DFT results

Within DFT-r2SCAN, monoclinic Cs2KRbAu2P2 in Pm (at 2 gigapascals) is found to have a volume of 30.1 Å³ per atom. Within DFT-HSE06, orthorhombic YSc2InN4 in Pmmm is found to have a calculated band gap of 1.72 eV. Within PBEsol+D4, tetragonal B2NP in P-4m2 is found to have a lowest optical phonon at the zone centre (negative if imaginary) of 255.6 cm⁻¹. tetragonal Rb2Sc2F4Br3Cl in I4mm (-1.5% isotropic strain within the (001) plane) was studied in DFT-r2SCAN, where its strain normal to the (001) plane equals 0.786 %. Within DFT-HSE06, tetragonal InGa5P6 in P-4m2 (using the InGa5As6 cell parameters) is found to have a calculated band gap of 1.49 eV. Within DFT-PBEsol, tetragonal Au2Cu in I4/mmm is found to have a phonon-limited resistivity at 300 K of 3.0 μΩ cm. Ti2Pt2Ni2InAl in P-4m2 (at 9 GPa) was studied in DFT-HSE06, where its volume equals 14.0 Å³ per atom. 1T-silicon ditelluride (under uniaxial strain of -2% in the [11-20] direction) was studied in DFT-r2SCAN, where its calculated band gap equals 0.00 eV. Within PET-OMat-S (machine-learned potential), tetragonal La2NiCuC in P4/mmm is found to have a shear modulus (Hill average) of 37.59 GPa, a Young's modulus (Hill average) of 98.42 GPa, an elastic constant C11 of 154.9 GPa, an elastic constant C12 of 47.74 GPa, an elastic constant C13 of 33.69 GPa and an elastic constant C33 of 242.8 GPa. CoIr3Pt8 in C2/m was studied in HISS (remark: doubtful), where its energy of mixing from IrPt2 and CoPt2 in the Immm structure equals -90.38 meV/atom. monoclinic Rb4TeSeS4 in Cm was studied in DFT-HSE06, where its formation energy equals -0.88 eV per atom. orthorhombic CuSiSO2 in Pmc21 was studied in TM, where its density of states within about 0.4 eV of the Fermi level equals 0.254 states/eV per atom, its spin polarisation near the Fermi level equals -43.23 % and its largest spin moment on one atom equals 0.251 μB. tetragonal LaCuAgGe2 in I-4m2 was studied in DFT-PBEsol, where its lowest optical phonon at the zone centre (negative if imaginary) equals 54.91 cm⁻¹, its resistivity from phonons at 300 K (in the basal plane) equals 15.94 μΩ cm, its resistivity from phonons at 300 K (along c) equals 15.26 μΩ cm, its electron-phonon coupling constant λ equals 0.286 and its electrons' mean free path at 300 K equals 12.36 nm. Within DFT-HSE06, orthorhombic TiGeSi2O8 in Immm (+1.6% isotropic strain within the (001) plane) is found to have a calculated band gap of 3.48 eV. Within DFT-r2SCAN, orthorhombic palladium tetrafluoride in Fdd2 is found to have a volume of 12.5 Å³ per atom. Experiment gives PdF4 (Fdd2) a volume of 12.57 Å³/atom (diffraction). Within DFT-HSE06, orthorhombic YTiAg4 in Cmmm is found to have a calculated band gap of 0.00 eV. Within DFT-r2SCAN, monoclinic Fe2O5 in C2/m (remark: not the ground state; doubtful) is found to have a volume of 10.3 Å³ per atom. Within DFT-HSE06, monoclinic Ta2Mo2CN3 in Pm is found to have a calculated band gap of 0.00 eV. tetragonal Nb4Co3Ir in I4/mmm (under uniaxial strain of -3% in the [110] direction) was studied in r2SCAN+SOC, where its volume equals 14.4 Å³ per atom. Within r2SCAN+D3(BJ), CdI2-type hafnium disulfide is found to have a calculated band gap of 1.35 eV. Experimentally, it has a band gap of 2.06 eV (20 K, transmittance and thermoreflectance). Within vdW-DF2, WSnS2Se2 in P-3m1 (remark: without LO-TO splitting) is found to have a highest zone-center phonon of 322 cm⁻¹. rhombohedral Pb4ZnS5 in R-3m was studied in DFT-HSE06, where its calculated smallest direct gap equals 0.887 eV. Within DFT-HSE06, tetragonal CaLa2SiN in P4/mmm is found to have an elastic constant C33 of 134.6 GPa, an elastic constant C44 of 49.94 GPa, a Poisson's ratio (Hill average) of 0.225, a longitudinal speed of sound in a polycrystal of 5.359 km/s, a transverse speed of sound in a polycrystal of 3.194 km/s and an elastic Debye temperature of 364.8 K. Within DFT-HSE06, trigonal ZrMoSe3Te in P3m1 (+0.5% isotropic strain within the (0001) plane) is found to have a density of states within about 0.2 eV of the Fermi level of 0.224 states/eV per atom.